Simulation summary

When trigonal ZrTiSnSe6 in P3m1, trigonal is calculated with r2SCAN+D3(BJ), the mean atomic volume is 24.6 Å3/atom.

We ran PBEsol on monoclinic Hg2Zn2STe3 in Pm, monoclinic (at 2 GPa) and found that its mean atomic volume is 27.7 Å3/atom.

When LaYTl2Te3S in Pm is calculated with PBEsol, the mean atomic volume is 32.9 Å3/atom.

We ran HSE06 on tetragonal BeCdO2 in I-42d, tetragonal (at 12 GPa) and found that its mean atomic volume is 9.7 Å3/atom.

We ran SG4 on rhombohedral Ba2NI in R-3m, rhombohedral and found that its mean atomic volume is 30.4 Å3/atom.

We ran r2SCAN on tetragonal Nb2PtAu in I4/mmm, tetragonal and found that its mean atomic volume is 16.7 Å3/atom.

We ran r2SCAN on Sn2Si5C in Cmm2 and found that its mean atomic volume is 20.4 Å3/atom.

When tetragonal BVO4 in I-4, tetragonal is calculated with r2SCAN, the mean atomic volume is 14.0 Å3/atom.

We ran HSE12 on orthorhombic In5As3S2O in Pmm2, orthorhombic and found that its mean atomic volume is 28.0 Å3/atom.

We ran optB86b-vdW on trigonal BaLaPd2P2 in P-3m1, trigonal and found that its mean atomic volume is 22.4 Å3/atom.

We ran BEEF-vdW on monoclinic LiO8 in Cm, monoclinic (at 3 GPa) and found that its mean atomic volume is 10.5 Å3/atom.

When SC16 gallium monoarsenide in Pa-3, cubic is calculated with PET-MAD-S 1.6 (machine-learned potential), the mean atomic volume is 21.1 Å3/atom. Measurements on GaAs (F-43m) find a volume of 22.59 Å³/atom (diffraction).

We ran GAM on B5Al3P5As3 in P3m1 and found that its mean atomic volume is 15.5 Å3/atom.

We ran PBEsol on BeZnSe2 in I-42d and found that its mean atomic volume is 19.5 Å3/atom.

We ran PBE0 on monoclinic Cs2Ga2As2O in C2/m, monoclinic and found that its mean atomic volume is 26.9 Å3/atom.

When HfAuAl in Amm2 is calculated with r2SCAN+D3(BJ), the mean atomic volume is 17.7 Å3/atom.

When trigonal Pb3SeTe2 in P-3m1, trigonal is calculated with HSE06, the mean atomic volume is 32.8 Å3/atom.

When orthorhombic potassium chromite (KCrO2) in Cmcm, orthorhombic is calculated with PBEsol, the mean atomic volume is 11.6 Å3/atom. As measured, KCrO2 (R-3m) has a volume of 11.97 Å³/atom (diffraction).

When tetragonal BaSrCa4La2Ni2 in I4/mmm, tetragonal is calculated with r2SCAN+SOC, the mean atomic volume is 36.7 Å3/atom.

We ran r2SCAN on monoclinic YAsS2 in Cm, monoclinic and found that its mean atomic volume is 27.6 Å3/atom.

We ran r2SCAN on triclinic ordered Mo0.75W0.25S3 in P1, triclinic and found that its mean atomic volume is 25.3 Å3/atom.

When Hf2Mn in I4/mmm is calculated with mBEEF, the mean atomic volume is 17.3 Å3/atom.

When orthorhombic Hf3Mo in Immm, orthorhombic is calculated with LDA, the mean atomic volume is 19.0 Å3/atom.

When KRbMg2Ag2Te4 in C222 is calculated with SCAN, the mean atomic volume is 31.1 Å3/atom.

We ran TM on tetragonal ordered Cd0.5Zn0.5Te in P-4m2, tetragonal and found that its mean atomic volume is 30.9 Å3/atom.

We ran PET-MAD-S 1.6 (machine-learned potential) on rhombohedral B4P2AsSb in R3m, rhombohedral (at 6 GPa) and found that its mean atomic volume is 13.2 Å3/atom.

We ran PBEsol on tetragonal W3Rh2Pt in P4/mmm, tetragonal and found that its mean atomic volume is 14.6 Å3/atom.

We ran MACE-MPA-0 (machine-learned potential) on monoclinic Pb2Mn2S3Te in Pm, monoclinic (remark: not the ground state) and found that its mean atomic volume is 29.0 Å3/atom.

We ran SevenNet-0+D3(BJ) (machine-learned potential) on rhombohedral LaAsO3 in R3m, rhombohedral and found that its mean atomic volume is 20.5 Å3/atom.

We ran r2SCAN on ScSbSe in P4/nmm and found that its mean atomic volume is 24.4 Å3/atom.

When NaAsSe2 in R3m is calculated with LDA, the mean atomic volume is 22.1 Å3/atom. Measurements on NaAsSe2 (Pc) find a volume of 25.47 Å³/atom (100 K, diffraction).

We ran Stillinger-Weber (force field) on rhombohedral Hg2Zn3SSe4 in R3m, rhombohedral (+3.6% biaxial strain in the (11-20) plane) and found that its mean atomic volume is 25.1 Å3/atom.